Within RPA@r2SCAN, VZn2Ga (P4/mmm) is found to have an E$_{f}$ of -0.2 eV/atom.

Within PET-OMat-S (machine-learned potential), Cu$_{2}$GaAsSe$_{4}$ (No. 121) (remark: without LO-TO splitting) is found to have a highest-frequency Γ mode without LO–TO splitting of 215 1/cm.

Within HSE06, A15 Nb3Si (Pm-3n) (+1% biaxial strain in the (001) plane) is found to have a D(E) averaged from about 0.2 eV below to about 0.2 eV above E$_{F}$ of 1.052 states/eV per atom.

ZrIr$_{7}$ (No. 225) was studied in PBEsol, where its K$_{0}$ equals 340 GPa.

Within r2SCAN+D3(BJ), orthorhombic silicon diselenide (external pressure of 2 GPa) (remark: doubtful: two programs disagree under rev-vdW-DF2) is found to have a b-axis lattice constant of 9.133 Å and a volume change of -10.43 %. In the lab, SiSe2 (Ibam) shows a = 5.76, b = 6.03, c = 9.76 Å (diffraction, on the paper's own axes).

Within r²SCAN, Mg$_{2}$ZnCd$_{3}$Se$_{4}$Te$_{2}$ (No. 1) is found to have a V/N of 29 A^3/atom.

Within HSE06, FeAlF5 (Immm) (remark: without LO-TO splitting) is found to have a highest-frequency Γ mode without LO–TO splitting of 685 1/cm.

Ca$_{2}$ThTe$_{3}$S (No. 38) was studied in r2SCAN+D3(BJ)-ATM (remark: doubtful), where its hole effective mass (harmonic mean over directions) equals 1.473 m₀.

Within LDA, ordered In$_{0.25}$Al$_{0.75}$As (No. 6) (cell parameters taken from InAl$_{3}$P$_{4}$) (remark: doubtful) is found to have a CBM effective mass of 0.29 m₀.

Within LDA, MgRh2In (Fm-3m) is found to have a V/N of 15 A^3/atom.

Cu$_{2}$GeS$_{2}$Se (No. 44) was studied in HISS (remark: doubtful), where its computed E$_{g}$ (direct) equals 1.252 eV.

Within PBEsol, CsRb$_{2}$As (No. 225) is found to have an E$_{f}$ of -0.3 eV/atom.

Within LDA, IrLiSe₂ (R3̄m) (-3% equibiaxial strain in (112̄0)) is found to have a computed E$_{g}$ (direct) of 0.626 eV.

Bi2Te3-type indium(III) telluride (No. 166) was studied in r2SCAN+D3(BJ), where its V/N equals 31 A^3/atom. Experimentally, In2Te3 (F-43m) has a volume of 35.18 Å³/atom (diffraction).

Within PBEsol, ordered Zr$_{0.5}$Ti$_{0.5}$Zn$_{2}$ (No. 216) (+2.25% equibiaxial strain in (001)) (remark: without LO-TO splitting) is found to have a highest-frequency Γ mode without LO–TO splitting of 287 1/cm.

Y$_{2}$Ni$_{6}$B (No. 225) was studied in PBEsol (remark: without LO-TO splitting), where its highest-frequency Γ mode without LO–TO splitting equals 549 1/cm.